Computed values

Formula & Symmetry & System & Method & Computed direct band gap [eV] & measured \\
\hline
tetragonal InVO4 (indium vanadate) & I41/a & - & DFT-PBE & 1.756 & - \\
trigonal C2PtRb2 & P-3m1 & - & DFT-PBEsol & 1.048 & - \\
CuHgSBr & Pmma & +3% biaxial strain in the (100) plane, other dimensions held & DFT (LDA) & 0.685 & - \\
cubic Al3GaN4 & P-43m & sheared by +1.8% between the [001] and [110] axes & PBEsol0 & 5.217 & Al3GaN4 (alloy, P63mc): band gap = 5.2 eV (film, doped, 295 K, photoluminescence) \\
monoclinic Sb2O5 (antimony pentoxide) & P21/c & - & vdW-DF2 & 0.391 & - \\
MgZn3O4 & Cm & -1% uniaxial strain along [001] & HSE06@PBE & 3.111 & MgZn3O4 (alloy, P63mc): band gap = 3.83 eV (film, optical absorption) \\
rhombohedral Cl4PbSr & R-3m & uniaxial [11-20] strain of +4.5%, laterally clamped & DFT (LDA) & 4.030 & - \\
Li2TaNbO6 & C2 & -2.25% biaxial strain in the (001) plane, other dimensions held & AM05 & 3.713 & - \\